DFT results

With DFT-r2SCAN, we obtain for the (21-30) surface plane of hexagonal Ti3Zr (P63/mmc, no. 194) an E_surf of 2.00 J/m2.
With DFT-r2SCAN, we obtain for RbBi2 (Fd-3m) a formation energy from the elements of -0.36 eV per atom.
Calculations on hexagonal NiS6Ta3 (P6322, no. 182) with DFT-r2SCAN yield a maximum local magnetic moment of 1.19 μ_B, a magnetisation μ_0M of 0.00 T, an absolute DOS spin polarization at E_F of 0.00 % and an energy of the lowest non-ferromagnetic order relative to the ferromagnetic state of -14 meV per magnetic atom.
With DFT-HSE06, we obtain for CeNiSb (F-43m) a calculated E_g of 0.62 eV.
With DFT-r2SCAN, we obtain for triclinic HLiO5PSn (P-1, no. 2) a volume of 11.9 Å³ per atom.
Calculations on the (10-10) surface plane of hexagonal CuS7SnTb3 (P63, no. 173) with DFT-r2SCAN (remark: 4f levels left out) yield an IP of 5.80 eV.
With DFT-r2SCAN, we obtain for monoclinic CrO5Ti2 (C2/c, no. 15) a magnetic moment of 0.25 Bohr magnetons per atom.
Calculations on the (100) surface of half-Heusler MgCuSb (F-43m) with DFT-r2SCAN yield an E_surf of 0.89 J/m2.
Calculations on Fe2Co2Ge (R-3m) with DFT-r2SCAN yield a volume of 11.6 Å³ per atom.
With DFT-r2SCAN, we obtain for CaO (Pm-3m) a magnetic moment of 0.00 Bohr magnetons per atom.
With PBEsol+DMFT at 600 K, paramagnetic, we obtain for tetragonal Ni2O5P (I41/amd, no. 141) an instantaneous local moment (DFT+DMFT) of 1.691 μ_B, a local magnetic moment at long times in dynamical mean-field theory of 1.49 μ_B and an energy gap from paramagnetic DMFT of 0.0 eV.
With DFT-PBEsol, we obtain for La16Al13 (P-62m) a volume of 26.8 Å³ per atom. Experimentally, it has a volume of 28.16 Å³/atom (diffraction).
With DFT-r2SCAN, we obtain for the (100) surface of ThRhSb (F-43m) (remark: may be polar) an E_surf of 1.23 J/m2.
With DFT-r2SCAN, we obtain for the (010) surface plane of orthorhombic NiOTi3 (Cmcm, no. 63) (spin-restricted) a WF of 3.75 eV.
Calculations on rhombohedral MgN2Ti (R-3m, no. 166) with AFQMC on cohesion (against r2SCAN) yield an AFQMC correction to E_coh of -0.06 eV per atom.
Calculations on chalcopyrite copper gallium telluride with DFT-r2SCAN yield a formation energy from the elements of -0.35 eV per atom. When it is measured, the formation enthalpy is -168.2 kJ/mol, or -0.4358 eV/atom.
Calculations on trigonal MnPt2Se6 (P-31m, no. 162) with DFT-HSE06 yield a calculated minimum direct energy gap of 0.45 eV and a calculated band gap with SOC of 0.42 eV.
Calculations on orthorhombic B6Fe5 (Cmmm, no. 65) with DFT-r2SCAN yield a r2SCAN saturation magnetization μ_0M_s of 1.23 T, a magnetocrystalline anisotropy field from self-consistent r2SCAN calculations of 0.9 T, a theoretical limit of the maximum energy product (self-consistent r2SCAN) of 301 kJ/m³ and a hardness parameter κ from self-consistent r2SCAN calculations of 0.62.
Calculations on orthorhombic MnMo5Ta6 (Immm, no. 71) with DFT-r2SCAN yield a volume of 16.5 Å³ per atom.
With DFT-r2SCAN, we obtain for tetragonal S3Sc4Si (I4/mmm, no. 139) a crystallographic density D_x of 3.42 g/cc, a formation energy with respect to competing phases of -5 meV per atom and an electronic DOS g(E_F) of 0.37 per eV per atom.
With DFT-HSE06, we obtain for triclinic BiLi2Te3 (P-1, no. 2) a calculated E_g of 0.53 eV.
Calculations on marcasite-type ruthenium diphosphide (Pnnm, no. 58) with DFT-r2SCAN yield a magnetic moment of 0.00 Bohr magnetons per atom.
Calculations on tetragonal NTaZr (P4/nmm, no. 129) with derived from a Pourbaix diagram (r2SCAN, with tabulated energies of ions and oxides) yield a worst-case Pourbaix instability ΔG_pbx normalised per nitrogen atom (pH = 1, E = −0.5 to 0 V) of 7.487 eV.
With r2SCAN+U, we obtain for triclinic MgMnNiO12Ti4Zn (P1, no. 1) a volume of 10.4 Å³ per atom.